RbCdGeAs2 (P-1): calculated and measured properties

Volume. Calculations give 27.15 Å³/atom with PBEsol, 28.57 Å³/atom with HSE06, 27.98 Å³/atom with PET-MAD-S 1.6 (machine-learned potential), 27.26 Å³/atom with r2SCAN+rVV10, 29.37 Å³/atom with PBE and 28.14 Å³/atom with r²SCAN. Measurements give 27.30 Å³/atom (173 K, diffraction).